Computed values

Formula & Space group & Case & experimental value & Method & Remark & Result \\
\hline
AuPO4 & C2/c & Se substituting for O (site 2 of 2), 4.17% Se & - & HSE06 & - & computed widest band gap in the vicinity of the Fermi level 2.540 eV; computed energy gap between occupied and unoccupied states 2.540 eV \\
Sr2GeSe4 & Ama2, no. 40 & Cl_Se center (3-fold site), 1/16 substitution & undoped Sr2GeSe4 (Ama2): band gap = 2.0 eV (optical) & HISS & - & computed widest band gap in the vicinity of the Fermi level 1.600 eV; computed energy gap between occupied and unoccupied states 1.600 eV; M_tot per cell 1 μB; largest on-site spin moment 0.256 μB \\
stannic sulfide & I41/amd, no. 141 & Fe_Sn center, 1/8 substitution & undoped SnS2 (2H, P-3m1): band gap = 2.2 eV (indirect) & HSE06 & doubtful & computed widest band gap in the vicinity of the Fermi level 1.334 eV \\
GaSc2Y3N6 & Cm, no. 8 & - & - & LDA & - & computed widest band gap in the vicinity of the Fermi level 0.609 eV; computed energy gap between occupied and unoccupied states 0.609 eV \\
Ti3Ba3PO8 & Cm, no. 8 & dopants on nearby sites & - & HSE06 & - & computed widest band gap in the vicinity of the Fermi level 0.980 eV; computed energy gap between occupied and unoccupied states 0.980 eV \\
Cd2Hg2SSe3 & R3m & - & - & PBE0 & - & computed widest band gap in the vicinity of the Fermi level 1.114 eV; computed energy gap between occupied and unoccupied states 1.114 eV \\
Al4In2As3Sb3 & P1, no. 1 & Sn_As center (next to 3 Al and 1 In), 1/6 substitution & - & HSE06 & - & computed widest band gap in the vicinity of the Fermi level 0.598 eV; computed energy gap between occupied and unoccupied states 0.000 eV \\
GeBi2Te4 & R-3m, no. 166 & - & band gap = 0.2 eV & GW (G0W0 from r²SCAN) & - & computed widest band gap in the vicinity of the Fermi level 0.952 eV; computed energy gap between occupied and unoccupied states 0.952 eV \\